Calculations on As2BiCsZn4 (P4/mmm, No. 123) (at 0.5 GPa) with PET-OMAD-S (machine-learned potential) yield a volume of 24.0 Å³/atom.
With hybrid DFT (HSE06), we obtain for pyrochlore Lu2O7Zr2 a volume of 12.8 Å³/atom.
With N12, we obtain for Ag2RuSc2 (I4/mmm, No. 139) a volume of 17.4 Å³/atom.
With DFT (PBEsol), we obtain for In4BP4Bi (Imm2) a volume of 24.1 Å³/atom.
Calculations on Ba2CaSe3 (P-3m1, No. 164) with DFT (LDA) yield a volume of 30.8 Å³/atom.
With HSE06+D3(BJ), we obtain for Hf2SSe5Zr (P3m1, No. 156) a volume of 23.3 Å³/atom.
Calculations on Ti2Ru5Ir (Amm2) with DFT (PBEsol) yield a volume of 13.8 Å³/atom.
Calculations on Cs3RbS2 (P-4m2) with DFT (r2SCAN) yield a volume of 43.9 Å³/atom.
With r²SCAN+SOC, we obtain for AlTa2Ti3W6 (Imm2, No. 44) a volume of 16.3 Å³/atom.
As measured, SZn (4-layer polytype, P63mc) has a volume of 19.81 Å³/atom (diffraction). With DFT (r2SCAN), we obtain for 6H-SZn a volume of 19.6 Å³/atom.
Calculations on MgCdSn2P4 (I-4) with PET-OMat-S (machine-learned potential) yield a volume of 25.9 Å³/atom.
Calculations on SrPtP (P-6m2) with DFT (PBEsol) yield a volume of 21.5 Å³/atom.